Simulation summary

* monoclinic MoS₈Ti₂Zr (C2/m): MACE-MPA-0 (machine-learned potential) bulk modulus 47 GPa
* monoclinic CdMgO₄Zn₂ (Pm): PBEsol bulk modulus 126 GPa
* tetragonal O₂Sc₂Te (I4/mmm): MACE-MPA-0 (machine-learned potential) bulk modulus 83 GPa
* A15 GeTa₃: PBEsol bulk modulus 204 GPa
* B1 InN: GFN1-xTB (tight binding) bulk modulus 122 GPa [measured: bulk modulus = 170 GPa]
* cubic Pd (Fm-3m): PBEsol bulk modulus 208 GPa [measured: bulk modulus = 193 GPa (fcc, 298 K, from elastic constants)]
* rhombohedral BiSb₃Se₆ (R3m): PET-OMat-S+D3(BJ) (machine-learned potential) bulk modulus 41 GPa
* monoclinic NiRuSi₂ (P2₁): MACE-MPA-0 (machine-learned potential) bulk modulus 199 GPa
* orthorhombic HfSi₂W (Pmc2₁): SevenNet-0 (machine-learned potential) bulk modulus 190 GPa
* orthorhombic Al₄As₂PSb (Pmm2): PBEsol bulk modulus 70 GPa
* SiGe (Imm2): PBE bulk modulus 75 GPa
* TaNb5N6 (Imm2): SevenNet-0 (machine-learned potential) bulk modulus 322 GPa
* Ga3As2Sb (I-4m2): PBE bulk modulus 54 GPa
* HfSnSe4 (P-3m1): optB88-vdW bulk modulus 33 GPa
* Al4As3Sb (Cm): SevenNet-l3i5+D3(BJ) (machine-learned potential) bulk modulus 63 GPa
* tetragonal AsCCsLuSc (P4₂mc): PET-OMat-S (machine-learned potential) bulk modulus 27 GPa
* orthorhombic ordered Ta₀.₅Nb₀.₅P (Pmm2): PET-OMAD-S (machine-learned potential) bulk modulus 186 GPa
* orthorhombic CoPdSi₂ (Pmc2₁): SevenNet-l3i5 (machine-learned potential) bulk modulus 158 GPa
* dhcp Al: WC bulk modulus 81 GPa [measured: Al (phase not stated): bulk modulus = 76.4 GPa (298 K, cubic, from single-crystal elastic constants)]
* cubic GeMg₂, same cell size and shape as Mg₂Si: optB88-vdW bulk modulus 54 GPa [measured: unstrained GeMg2 (Fm-3m): bulk modulus = 54.6 GPa (single crystal, from measured single-crystal elastic constants)]
* CdZn4O5 (R3m): MACE-MPA-0 (machine-learned potential) bulk modulus 115 GPa
* tetragonal Al₂Fe (I4/mmm), same cell size and shape as RuAl₂: MACE-MPA-0 (machine-learned potential) bulk modulus 64 GPa
* tetragonal BaCaO₆Zr₂ (P4/mmm), same cell size and shape as BaSrZr₂O₆: PBEsol bulk modulus 156 GPa
* trigonal NiRu₂ (P-3m1): PET-OMat-S (machine-learned potential) bulk modulus 247 GPa
* CoPtFe (P3m1): EAM (force field) bulk modulus 177 GPa
* cubic Li₂Y (Fd-3m), same cell size and shape as Li₂Ca: LDA bulk modulus 15 GPa
* monoclinic Au₃In₂Sb (C2/m): PET-OMAD-S (machine-learned potential) bulk modulus 80 GPa
* cubic H₃MgTl (Pm-3m): PBE bulk modulus 39 GPa
* cubic CSi₇ (P-43m): LDA bulk modulus 114 GPa
* monoclinic In₂N₇Sc₄Y (Cm): MACE-MPA-0+D3(BJ) (machine-learned potential) bulk modulus 182 GPa
* trigonal Hf₂O₆V (P-3m1): PET-OMat-S (machine-learned potential) bulk modulus 245 GPa
* trigonal CNbW (P3m1): PET-OMAD-S (machine-learned potential) bulk modulus 250 GPa